First-principles data

## La2Rh2PtSi3 in No. 38
r2SCAN meta-GGA results
Im ε_inter at ħω = 0.5 eV: 62
Im ε_inter at ħω = 0.75 eV: 45
Im ε_inter at ħω = 1 eV: 29
Im ε_inter at ħω = 1.25 eV: 25
Im ε_inter at ħω = 1.5 eV: 20
Im ε_inter at ħω = 2 eV: 14

## MnCoZn2 in No. 139
r2SCAN meta-GGA results
E_form: -0.14 eV/atom

## Mg3Zn8In in No. 156
r2SCAN meta-GGA results
reflectance at 450 nm: 83 %
reflectance at 550 nm: 83 %
reflectance at 633 nm: 81 %
reflectance at 650 nm: 81 %

## Y6Ag2Ge in P-62m
r2SCAN meta-GGA results
remark: metallic, and in good metals electrons carry most of the heat
Pugh's ratio B/G: 3.31
longitudinal sound velocity: 3.83 km s⁻¹
sound velocity vT (shear mode): 1.78 km s⁻¹
mean acoustic wave velocity: 2.00 km s⁻¹
Debye temp.: 198 K
glass limit of κ_lat: 0.46 W m⁻¹ K⁻¹

## ZrTa2N in No. 129
r2SCAN meta-GGA results
C11: 280 GPa
C12: 185 GPa
C13: 167 GPa
C33: 353 GPa
C44: 87.3 GPa
C66: 117 GPa

## K3WO(SH)S3 in Pmn21
r2SCAN+rVV10 results
hole effective mass along [100]: 3.6 m₀
c-axis hole effective mass: 5.8 m₀
mh* (∥ b): 13 m₀

## YbAl3 in Pm-3m
r2SCAN meta-GGA results
remark: metallic, and in good metals electrons carry most of the heat
Pugh's ratio B/G: 1.06
longitudinal sound velocity: 5.49 km s⁻¹
sound velocity vT (shear mode): 3.55 km s⁻¹
mean acoustic wave velocity: 3.89 km s⁻¹
Debye temp.: 438 K
glass limit of κ_lat: 1.0 W m⁻¹ K⁻¹
experiment: longitudinal speed of sound 5.88 km/s (polycrystal, 295 K, resonant ultrasound spectroscopy), transverse speed of sound 3.67 km/s (polycrystal, 295 K, resonant ultrasound spectroscopy), Debye temperature 453 K (polycrystal, from elastic constants, room-temperature sound speeds from resonant ultrasound spectroscopy)

## WMo2Te2Se4 in No. 156
r2SCAN+rVV10 results
mean Bader basin volume V_Bader of W: 14.7 Å3
mean Bader basin volume V_Bader of Mo: 14.8 Å3
mean Bader basin volume V_Bader of Te: 29.9 Å3
mean Bader basin volume V_Bader of Se: 25.5 Å3

## Rb2NpF6 in No. 162
r2SCAN+U results
neptunium site moment: 2.58 μ_B

## C12H16O3S in No. 4
HSE06 hybrid DFT results
computed VBM–CBM gap: 4.91 eV

## FeC4O4·2H2O in No. 148
r2SCAN+U+rVV10 results
atomic volume: 12.1 Å^3/atom
experiment: volume 12.18 Å³/atom (298 K, diffraction)

## V3CrFe2 in No. 65
r2SCAN meta-GGA results
chromium site moment: 1.82 μ_B

## CaYIO6 in No. 163
r2SCAN meta-GGA results
atomic volume: 14.0 Å^3/atom

## TlCu(SO4)(OH) in No. 11
r2SCAN+rVV10 results
electron effective mass mn* (density of states): 11 m₀
conduction band effective density of states Nc at room temperature: 9.6e+20 per cm³
separation between the lowest conduction band and the next one of the same spin: 0.12 eV
effective hole mass in the layer plane: 42 m₀
density-of-states mass md* for holes: 20 m₀
effective density of states in the valence band at room temperature: 2.3e+21 per cm³

## Cs2CaPuI6 in No. 225
r2SCAN+U results
atomic volume: 49.4 Å^3/atom

## K2CuPt2O6 in C2/m
r2SCAN shifted to the HSE06 gap results
n(589 nm, E ⊥ ab): 1.91
index of refraction for a-polarized light (589 nm): 2.22
n (E ∥ b, λ = 589 nm): 2.24

## Ca2Pd4GeAs3 in No. 115
r2SCAN meta-GGA results
resistivity–mean free path product along the worst axis: 17.6 ×10⁻¹⁶ Ω m²

## Sr3CaNi2W2O12 in P1
r2SCAN+U results
electron effective mass mn* (density of states): 4.7 m₀
conduction band effective density of states Nc at room temperature: 2.5e+20 per cm³
separation between the lowest conduction band and the next one of the same spin: 0.01 eV
effective hole mass: 4.7 m₀
density-of-states mass md* for holes: 5.1 m₀
effective density of states in the valence band at room temperature: 2.9e+20 per cm³

## Cs3PdO2 in No. 58
r2SCAN+rVV10 results
energy offset ΔE to the next same-spin valence band: 0.00 eV

## C15H15NSe2 in No. 2
r2SCAN+rVV10 results
C–H nearest-neighbor distance: 1.08 angstrom
C–N nearest-neighbor distance: 1.33 angstrom
nearest-neighbour C–C distance: 1.39 angstrom
C–Se nearest-neighbor distance: 1.96 angstrom

## YTiPt6 in No. 123
r2SCAN meta-GGA results
bulk modulus B: 216 GPa

## K4ZnO3 in No. 2
r2SCAN shifted to the HSE06 gap results
photon energy hν at the 1 per micron onset of direct absorption: 3.31 eV
computed absorption onset relative to the band gap: 0.07 eV
photon energy hν at the 10 per micron onset of direct absorption: 4.63 eV
absorption coefficient at 589 nm from direct transitions: 0.00 per μm
limiting efficiency of a 0.5-micrometre-thick solar cell based on the direct absorption spectrum: 2.2 %

## Tl2InNpO6 in No. 225
HSE06 hybrid DFT results
computed VBM–CBM gap: 1.22 eV

## La4CeN5 in I4
r2SCAN meta-GGA results
computed VBM–CBM gap: 0.00 eV